MnTi2GeO6 [R3], at 300 K / r²SCAN+U / median speed of the phonons responsible for heat conduction along the easiest heat-flow direction 2.4 km s⁻¹ / median lifetime of the phonons responsible for heat conduction along the easiest heat-flow direction 1.9 ps
CaBaGeS4 [P21/m, monoclinic] / r²SCAN+rVV10 / percentage lattice strain Δa/a at 1% volume dilatation 0.36 / relative change in lattice constant b (%) for a volume expansion of 1% 0.40 / percent change in lattice parameter c per 1% change in volume 0.22
Bi$_{2}$Pd$_{4}$Hf$_{3}$Sb$_{2}$ [I-42m, tetragonal] / r2SCAN meta-GGA / electronic part of the relative permittivity (ε$_{el}$) 18.7 / phonon contribution to the static permittivity 3.02 / refr. index 4.33 / birefringence 0.010 / reflectance R (hν < E$_{g}$) 0.390 / electronic dipole polarizability 52.4 Å³ per formula unit
huntite-type ErAl$_{3}$B$_{4}$O$_{12}$, T/K = 300 / r2SCAN meta-GGA / frequency below which phonons contribute 50% of κ$_{L}$ in 100 nm grains 142 cm-1 / frequency below which phonons contribute 90% of κ$_{L}$ in 100 nm grains 334 cm-1
Cd$_{3}$PrP$_{3}$ [P6$_{3}$/mmc, hexagonal] / r2SCAN meta-GGA / highest lattice vibrational frequency 357 cm-1 / highest zone-center longitudinal optical phonon frequency 321 cm-1 / phonon band center 161 cm-1 / Debye temp. (from avg. phonon frequency) 310 K / maximum phonon gap 27 cm-1 / zero-point vibrational energy (ZPVE) 30.0 meV/atom
Hf$_{3}$GeO$_{8}$ [P-43m, cubic] / r2SCAN meta-GGA / ΔH$_{f}$ -3.30 eV/atom
C6H12Cl2GeSe2 [Cmc21] / r2SCAN meta-GGA / powder d$_{eff}$ 0.95 pm/V / largest nonlinear optical coefficient d with fundamental and second harmonic polarised in the same direction 1.70 pm/V / Miller's delta 0.049 pm/V
BeZnTe$_{2}$ [Pmc2$_{1}$, orthorhombic], T/K = 600 / r²SCAN+rVV10 / lattice thermal conductivity κ$_{L}$ 7.4 W m⁻¹ K⁻¹ / lattice thermal conductivity κ$_{pure}$ of isotopically pure material 7.6 W m⁻¹ K⁻¹ / lattice thermal conductivity at a grain size of 100 nm 4.1 W m⁻¹ K⁻¹ / lattice heat diffusivity 4.6 mm²/s / isochoric heat capacity Cv 1.60 MJ/(m³ K) / specific-heat-weighted anharmonic phonon linewidth in percent of frequency 1.7
demicheleite-(I) (BiSI) [Pnma, orthorhombic] / r²SCAN+rVV10 / cell volume per atom 30.9 Å³ per atom; vs experiment: volume = 29.62 Å³/atom (diffraction)
BiCaO$_{3}$ [R3, rhombohedral], hole transport / HSE06 + SOC / maximum PF/τ at room temperature 14 ×10¹⁰ W/(m K² s) / maximum PF/τ at 600 K 22 ×10¹⁰ W/(m K² s) / maximum PF/τ at 900 K 23 ×10¹⁰ W/(m K² s)
In$_{2}$Ag$_{2}$SiSe$_{6}$ [Cc, monoclinic], CB electrons / HSE06 + SOC / Seebeck coefficient α for a doping density of 1e+18/cm³ at 900 K -420 μV/K / Seebeck coefficient α for a doping density of 1e+19/cm³ at 900 K -230 μV/K / Seebeck coefficient α for a doping density of 1e+20/cm³ at 900 K -86 μV/K
SrAl4O7 [C2/c] / r2SCAN meta-GGA / CBM shift per unit temperature at room temperature excluding lattice expansion -0.34 meV/K / zero-point shift ΔE$_{CBM}$ excluding lattice expansion -210 meV / conduction band edge shift at room temperature (fixed lattice) -265 meV
Ag$_{4}$Mg$_{2}$YLa [R-3m, rhombohedral] / r2SCAN meta-GGA / highest phonon energy ħω_max 27 meV
Ga$_{2}$Pt$_{2}$ScY [P-3m1, trigonal] / r2SCAN meta-GGA / ρ (I ∥ a) at room temperature 31 μΩ cm / resistivity parallel to c at room temperature 28 μΩ cm
Nb$_{2}$SbO$_{7}$F [Cmmm, orthorhombic], CB electrons / HSE06 + SOC / Seebeck coefficient α for a doping density of 1e+18/cm³ at 900 K -613 μV/K / Seebeck coefficient α for a doping density of 1e+19/cm³ at 900 K -419 μV/K / Seebeck coefficient α for a doping density of 1e+20/cm³ at 900 K -254 μV/K / Seebeck coefficient α for a doping density of 1e+21/cm³ at 900 K -132 μV/K
Ag2MgMnO4 [P2/m], at 300 K / r²SCAN+U / frequency below which phonons contribute 50% of κ$_{L}$ in 100 nm grains 144 cm-1 / frequency below which phonons contribute 90% of κ$_{L}$ in 100 nm grains 335 cm-1
Al$_{9}$Co$_{2}$Sr [P6/mmm, hexagonal] / r2SCAN meta-GGA / mean force-constant self-term for Sr 43 N/m / mean force-constant self-term for Co 232 N/m / mean force-constant self-term for Al 127 N/m
ZnBaOS [Cmcm, orthorhombic], T/K = 300 / r2SCAN meta-GGA / lattice thermal conductivity κ$_{L}$ in the a direction 3.3 W m⁻¹ K⁻¹ / b-direction phonon thermal conductivity k$_{ph}$ 2.5 W m⁻¹ K⁻¹ / lattice thermal conductivity κ$_{l}$ in the c direction 4.1 W m⁻¹ K⁻¹
SnMgCaO$_{4}$ [Imma, orthorhombic] / r2SCAN meta-GGA / rms vibrational amplitude of calcium along a single axis at T = 298 K 0.081 Å / rms vibrational amplitude of magnesium along a single axis at T = 298 K 0.082 Å / rms vibrational amplitude of tin along a single axis at T = 298 K 0.068 Å / rms vibrational amplitude of oxygen along a single axis at T = 298 K 0.084 Å
ordered In$_{0.25}$Ga$_{0.75}$Se [P6$_{3}$mc, hexagonal] / r²SCAN+rVV10 and r²SCAN (remark: signs depend on the cell's orientation) / piezoelectric stress coefficient e$_{15}$ 0.00 C m⁻² / piezoelectric stress coefficient e$_{31}$ -0.04 C m⁻² / piezoelectric stress coefficient e$_{33}$ -0.04 C m⁻²
ordered K$_{2}$NaSb$_{0.5}$As$_{0.5}$ [P-6m2, hexagonal], T/K = 300 / r²SCAN+rVV10 / lattice thermal conductivity κ$_{L}$ 1.0 W m⁻¹ K⁻¹ / lattice thermal conductivity κ$_{pure}$ of isotopically pure material 1.0 W m⁻¹ K⁻¹ / lattice thermal conductivity at a grain size of 100 nm 0.83 W m⁻¹ K⁻¹ / lattice heat diffusivity 0.85 mm²/s / isochoric heat capacity Cv 1.18 MJ/(m³ K) / specific-heat-weighted anharmonic phonon linewidth in percent of frequency 4.2
ordered Hf$_{0.5}$Ti$_{0.5}$S$_{3}$ [Pm, monoclinic] / r²SCAN+rVV10 / rms vibrational amplitude of hafnium along a single axis at T = 298 K 0.078 Å / rms vibrational amplitude of titanium along a single axis at T = 298 K 0.082 Å / rms vibrational amplitude of sulfur along a single axis at T = 298 K 0.098 Å
PrTlTe$_{2}$ [R-3m, rhombohedral], hole transport / r²SCAN + SOC (remark: The undoped crystal's own electrons and holes change the coefficient by 10 μV/K or more up to 10¹⁸ per cm³ at 900 K, and the second set's often at heavier doping and lower temperature too. Those values hang on the gap, and on giving electrons and holes the same relaxation time. r2SCAN usually makes a gap too narrow. In the DFT code and without spin-orbit coupling, HSE06 gives these bands a gap of 0.95 eV) / Seebeck coefficient α for a doping density of 1e+18/cm³ at 600 K 382 μV/K / Seebeck coefficient α for a doping density of 1e+19/cm³ at 600 K 198 μV/K / Seebeck coefficient α for a doping density of 1e+20/cm³ at 600 K 72 μV/K
MgP2 [Cmce], holes / r²SCAN + SOC (remark: The undoped crystal's own electrons and holes change the coefficient by 10 μV/K or more up to 10¹⁸ per cm³ at 900 K, and the second set's often at heavier doping and lower temperature too. Those values hang on the gap, and on giving electrons and holes the same relaxation time. r2SCAN usually makes a gap too narrow. HSE06 gives these bands a gap of 1.31 eV) / Seebeck coefficient α for a doping density of 1e+18/cm³ at 900 K 610 μV/K / Seebeck coefficient α for a doping density of 1e+19/cm³ at 900 K 445 μV/K / Seebeck coefficient α for a doping density of 1e+20/cm³ at 900 K 256 μV/K / Seebeck coefficient α for a doping density of 1e+21/cm³ at 900 K 122 μV/K